Pb2SnO4 [P42/mbc]; HSE06; theoretical band-gap energy 3.23 eV
orthorhombic ordered Sc0.5Al0.5N [#26]; r2SCAN; atomic volume 12.1 Å3/atom
Cs3NaHBr5 [P63/m]; r2SCAN+rVV10; atomic volume 33.0 Å3/atom
orthorhombic InSeCl [#59]; r2SCAN; CBM effective mass 0.47 mₑ
Mg3PbO [Pm-3m]; linear response in PBEsol; electron-phonon coupling constant λ 0.21
RuAl2 [Fddd]; r2SCAN+rVV10; ρ_calc 6.28 g cm⁻³; energy above the convex hull of competing phases -84 meV atom⁻¹; E_coh per atom 5.48 eV per atom [measured: density 6.206 g/cm³ (X-ray)]
tetragonal LaNaS2 [#141]; r2SCAN; ρ_calc 3.67 g cm⁻³; energy above the convex hull of competing phases -59 meV atom⁻¹; E_coh per atom 4.86 eV per atom
orthorhombic Na2TeO4 [#74]; r2SCAN; atomic volume 13.8 Å3/atom [measured: Na2TeO4 (Pbcn): volume 13.22 Å³/atom (diffraction)]
BN [P63/mmc]; the Bethe-Salpeter equation (on r2SCAN's bands, from G0W0's gap); theoretical lowest dipole-allowed excitonic transition energy (using the G_0W_0 gap) 5.67 eV
NiBi6Br [C2/m]; r2SCAN+rVV10; atomic volume 32.0 Å3/atom
cubic ZnC2N2 [#215]; PBE0; bandgap calculated with the PBE0 hybrid functional 8.48 eV
monoclinic CuBSeS [#9], temperature: 300, bands: hse06, carriers: holes, doping: 19; perturbation theory (r2SCAN); electronic dielectric constant supplied to AMSET 8.4
rhombohedral TlCsTe [#160]; r2SCAN+rVV10; ρ_calc 5.72 g cm⁻³; energy above the convex hull of competing phases 11 meV atom⁻¹; E_coh per atom 2.66 eV per atom
orthorhombic SrAg2GeS4 [#23]; r2SCAN; ΔHf -0.89 eV per atom
tetragonal BePbF4 [#121]; r2SCAN; ε∞ (r2SCAN) 2.63
orthorhombic BiRb2H [#62]; r2SCAN; ΔHf -0.35 eV per atom